When fluorite-type LuH2 [Fm-3m, No. 225] is calculated with DFT-PBE, the V/N is 10.5 Å^3/atom. As measured, it has a volume of 10.62 Å³/atom (diffraction).
We ran SevenNet-l3i5 (machine-learned potential) on V2CO [R-3m, No. 166] (ε_biax = -3% in the (0001) plane) and found that its V/N is 9.6 Å^3/atom.
We ran DFT-PBEsol on S2MoO9 [P-3m1] and found that its V/N is 10.3 Å^3/atom.
When Ca3AsCl3 [Pm-3m, No. 221] is calculated with DFT (LDA), the V/N is 25.5 Å^3/atom.
We ran MS2 on rock-salt GeS [Fm-3m, No. 225] (P = 5 GPa) and found that its V/N is 18.3 Å^3/atom. In the lab, GeS (Pnma) at ambient pressure shows a volume of 20.48 Å³/atom (diffraction).
When HfTi4C2N3 [Imm2, No. 44] (ε_biax = -1% in the (001) plane) is calculated with PET-OMat-S (machine-learned potential), the V/N is 10.2 Å^3/atom.
When NiSnNb2O8 [C2/m, No. 12] is calculated with PET-OMat-S (machine-learned potential), the V/N is 14.2 Å^3/atom.
We ran DFT-PBEsol on La2TiGaO6 [P4/mmm, No. 123] and found that its V/N is 11.8 Å^3/atom.
When Zr3GeO8 [Immm, No. 71] (uniaxially strained by +2% along [010]) is calculated with DFT-PBE, the V/N is 12.5 Å^3/atom. Experiment gives unstrained Zr3GeO8 (I-42m) a volume of 10.91 Å³/atom (diffraction).
We ran rVV10 on SnGe3S2Se2 [Pm, No. 6] (ε_biax = +2.4% in the (001) plane) and found that its V/N is 25.4 Å^3/atom.
When SrPbAsI [R3m, No. 160] is calculated with optB88-vdW, the V/N is 35.9 Å^3/atom.
When LaSrAlTiO6 [F-43m, No. 216] is calculated with DFT-PBEsol, the V/N is 11.2 Å^3/atom.
When MoSbBr [P-6m2, No. 187] is calculated with DFT (LDA), the V/N is 21.4 Å^3/atom.
We ran PET-OMat-S (machine-learned potential) on AsAlN2 [P3m1, No. 156] and found that its V/N is 14.6 Å^3/atom.
We ran PET-OMat-S (machine-learned potential) on Cs4HfZrI12 [R-3m, No. 166] (ε_biax = -2% in the (10-10) plane) and found that its V/N is 47.0 Å^3/atom.
We ran PBE+D3(BJ) on NbW3S8 [P-6m2, No. 187] (uniaxially strained by +1% along [0001]) and found that its V/N is 17.8 Å^3/atom.
When MnBN2 [P-6m2, No. 187] is calculated with DFT (LDA), the V/N is 11.4 Å^3/atom.
We ran DFT-PBE on ZnSiBi2 [R3m, No. 160] and found that its V/N is 31.9 Å^3/atom.
We ran DFT-PBE on FeAg [R-3m, No. 166] (ε_biax = +1.6% in the (10-10) plane) and found that its V/N is 15.4 Å^3/atom.
When Cd2GaIn3O8 [R-3m, No. 166] is calculated with MACE-MPA-0 (machine-learned potential), the V/N is 13.8 Å^3/atom.
We ran CHGNet 0.3.0 (machine-learned potential) on Sc2AlIn3N6 [P1] (-0.75% biaxial strain in the (010) plane) and found that its V/N is 14.6 Å^3/atom.
When ε-GaSe is calculated with DFT (LDA), the V/N is 23.5 Å^3/atom. In experiments on it, the volume is 24.14 Å³/atom (diffraction).
We ran DFT-PBEsol on Pb2GaSbO6 [P4/mmm, No. 123] (uniaxially strained by +0.75% along [110]) and found that its V/N is 12.6 Å^3/atom.
We ran DFT-PBEsol on Ge2Sb2Se5 [Cm] (-0.8% biaxial strain in the (010) plane) and found that its V/N is 24.8 Å^3/atom.
We ran MACE-MPA-0 (machine-learned potential) on V2W2CN3 [Pmm2] and found that its V/N is 9.5 Å^3/atom.
When baddeleyite-type TiO2 [P21/c] (at 12 GPa) is calculated with DFT-PBEsol, the V/N is 9.0 Å^3/atom. Measurements on TiO2 (P21/c) at ambient pressure find a volume of 8.68 Å³/atom (diffraction).
When HfGe [P-3m1, No. 164] is calculated with PET-MAD-S 1.6 (machine-learned potential), the V/N is 20.4 Å^3/atom.
When GaAlNP [P3m1, No. 156] (ε_biax = -2% in the (10-10) plane) is calculated with DFT (LDA), the V/N is 14.9 Å^3/atom.
When Zn2As2O7 [C2/m, No. 12] is calculated with revPBE+D3(BJ), the V/N is 12.2 Å^3/atom. In experiments on Zn2As2O7 (C2/c), the volume is 12.13 Å³/atom (240 K, diffraction).
We ran DFT (LDA) on SnMoSe4 [P2/m, No. 10] and found that its V/N is 22.6 Å^3/atom.
We ran PBE+D3(BJ) on AlB7N8 [Cmm2] (-1% uniaxial strain along [001]) and found that its V/N is 9.3 Å^3/atom.
When Li2PdSb [F-43m, No. 216] is calculated with DFT (r2SCAN), the V/N is 16.1 Å^3/atom.